Simulation summary

- ordered Al0.75In0.25SF [P3m1, no. 156]: SevenNet-0+D3(BJ) (machine-learned potential) volume per atom 21.0 Å³/atom
- ordered Hf0.5Zr0.5Fe2 [F-43m, no. 216], -2% axial strain in the [001] direction: PBEsol volume per atom 13.6 Å³/atom
- wurtzite beryllium monoxide [P6_3mc, no. 186]: r2SCAN volume per atom 6.9 Å³/atom [experiment: volume 6.90 Å³/atom (diffraction)]
- Ca3NP2Y [Immm, no. 71], +1.5% axial strain in the [001] direction: PBEsol volume per atom 21.9 Å³/atom